Calculated properties

Compound, Symmetry, Theory, Result, observed
Sr₂ZnRhO₆, "R3̄, no. 148", r2SCAN, mass per unit volume 5.96 g/cm3, -
Y4Sb2TeSe, P2/m, r2SCAN+rVV10, DOS at EF with SOC 0.38 per eV per atom, -
RbCl₃, "Pnma, no. 62", r2SCAN+rVV10, shear modulus 5.8 GPa; Young modulus 15.5 GPa; Poisson's ratio (μ) 0.33; mass per unit volume 2.75 g/cm3; bulk modulus (K) 15.4 GPa; universal anisotropy 1.3, -
Pr₃Ni, "Pnma, no. 62", r2SCAN, partial DOS of Pr 5d states at EF per eV and Pr atom 0.98; partial DOS of Ni 3d states at EF per eV and Ni atom 0.29, -
Ba₂Ag₃AuSb₄, "P4̄m2, no. 115", r2SCAN+rVV10, density of electronic states at εF 0.34 per eV per atom, -
Sr₂ScPt₇P₃, "I4̄m2, no. 119", r2SCAN, density of electronic states at εF 0.30 per eV per atom, -
SrAu₂, "Imma, no. 74", r2SCAN, absorption cross section per unit volume of a small sphere in water from 400 to 700 nm 22 μm²/μm³; absorption cross section per unit volume of a small sphere in water from 700 to 1350 nm 13 μm²/μm³, -
cubic NaMgF₃, -, r2SCAN, rate of change of the band gap with pressure 62.7 meV/GPa; calculated band-gap deformation potential dE_g/d ln V -4.97 eV; calculated direct-gap volume deformation potential aV -5.28 eV; bulk modulus (K) 79.2 GPa, "NaMgF3 (Pnma): bulk modulus = 75.6 GPa (single crystal, Brillouin scattering)"
PdAu2Zn, P4/mmm, r2SCAN, wavelength of the reflectance dip 420 nm; reflectivity at the dip 48 %, -
CaYCuTeS₂, "Cmcm, no. 63", r2SCAN, EFG Vzz (Ca) -1.61 ×10²¹ V/m²; asymmetry parameter η of the Ca EFG tensor 0.16; magnitude of the Ca quadrupole coupling constant 1.59 MHz; position of the highest-frequency peak in the calcium NQR spectrum 0.339 MHz; EFG Vzz (Y) 4.61 ×10²¹ V/m²; asymmetry parameter η of the Y EFG tensor 0.41, -
SbO(PO₄), "P2₁2₁2₁, no. 19", r2SCAN, nearest-neighbour bond length d(P–O) 1.53 angstrom; nearest-neighbour bond length d(Sb–O) 1.91 angstrom, -
Sc₂ZrPd₄Si₄, "Immm, no. 71", r2SCAN, V/N 16.1 Å^3/atom, -
Sr₂AlGe, "Amm2, no. 38", r2SCAN, density of electronic states at εF 0.36 per eV per atom, -
PbIBr₂, "C2/m, no. 12", HSE06, calculated band gap 2.58 eV, -
C₁₅H₁₀Cl₃HgN₃O, "P1̄, no. 2", r2SCAN+rVV10, formation energy per atom -0.13 eV/atom, -
Hf₂Mn₃Si, "C2/m, no. 12", r2SCAN, ρλ figure of merit along the worst transport axis 16.8 ×10⁻¹⁶ Ω m²; spin polarization of the current 25 %, -